PBEsol run on Ca₂NbSnO₆ [P4/mmm], using the Pb₂NbSnO₆ cell parameters finished: mean distance to the nearest neighbour = 2.190 Å, mean distance from the Ca site to its 12 nearest neighbours = 2.883 Å
LDA run on Na₂NiAs₂ [Cmcm] finished: volume = 19.4 Å³/atom
PBE run on cubic ZrO2 [Fm-3m] finished: computed smallest direct gap = 3.737 eV; vs experimental value: ZrO2 (monoclinic, P21/c): smallest direct gap = 5.3 eV (electron energy loss spectroscopy)
HSEsol run on AgCuHgI₄ [P222] finished: computed band gap = 1.58 eV
PBEsol run on Heusler LaAg₂In, biaxially strained by +0.75% in the (110) plane finished: volume = 22.6 Å³/atom; vs experimental value: unstrained LaAg2In (Fm-3m): volume = 22.90 Å³/atom (diffraction)
PBEsol run on ordered TiSi₀.₇₅Ge₀.₂₅ [P2/m] finished: volume = 14.7 Å³/atom
MACE-MPA-0 (machine-learned potential) run on Cu3Au-type La₃In, biaxially strained by -2% in the (110) plane finished: energy relative to the unstrained cell = 6.514 meV/atom, mean in-plane stress, positive in tension = -1.637 GPa
PBEsol run on InBN2 [R3m] finished: density = 6.124 g/cm³, mean distance to the nearest neighbour = 1.701 Å, lattice constant a = 3.050 Å, lattice constant c = 15.52 Å, mean distance from the B site to its 4 nearest neighbours = 1.741 Å